{"compound": "MoPd2NiGe2", "space_group": "P-4m2", "system": "-2.4% biaxial strain in the (100) plane", "method": "r2SCAN", "remark": "doubtful: the cells may differ in a second way, such as a distortion that only some of them made, so their differences needn't come from the stated change", "mean nearest-neighbour distance [angstrom]": 2.452, "shortest Mo–X distance (X in the first shell) [angstrom]": 2.510, "longest Mo–X distance (X = first-shell neighbor) [angstrom]": 2.590}
{"compound": "Hf₂SSe₂Te", "space_group": "P3m1, #156", "system": "-2.4% biaxial strain in the (0001) plane", "method": "PBEsol", "density of states within about 0.2 eV of the Fermi energy [states/eV per atom]": 0.245}
{"compound": "γ-indium monoselenide", "space_group": "R3m, #160", "experiment": "formation enthalpy = -118 kJ/mol (at 298 K)", "method": "PBE+D3(BJ)", "ΔEf [eV per atom]": -0.5}
{"compound": "Au4VO4", "space_group": "I-42m", "system": "+2% uniaxial strain along [001]", "method": "MACE-MPA-0 (machine-learned potential)", "E(ε) − E(0) [meV/atom]": 1.183, "tension-positive uniaxial stress [GPa]": 1.185}
{"compound": "Au₃INRb", "space_group": "P3m1, #156", "method": "PBEsol", "atomic volume [Å³ per atom]": 28}
{"compound": "AsGa₃O₁₂P₂", "space_group": "C2, #5", "system": "+1.6% biaxial strain in the (100) plane", "method": "MACE-MPA-0+D3(BJ) (machine-learned potential)", "E(ε) − E(0) [meV/atom]": 1.641, "mean in-plane stress (negative in compression) [GPa]": 1.215}
{"compound": "ordered Sn₀.₅Si₀.₅O₂", "space_group": "P2, #3", "system": "+1% biaxial strain in the (001) plane", "method": "PBEsol", "a [angstrom]": 5.810, "b lattice parameter [angstrom]": 5.035, "lattice parameter c [angstrom]": 9.274, "mass per unit volume [g/cm^3]": 3.873, "mean nearest-neighbour distance [angstrom]": 1.716, "shortest O–X distance (X in the first shell) [angstrom]": 1.614}
{"compound": "GeSi₂", "space_group": "Imma, #74", "system": "at 6 GPa", "method": "r2SCAN", "lowest Γ-point phonon frequency excluding acoustic modes (imaginary reported as negative) [cm^-1]": 99.65}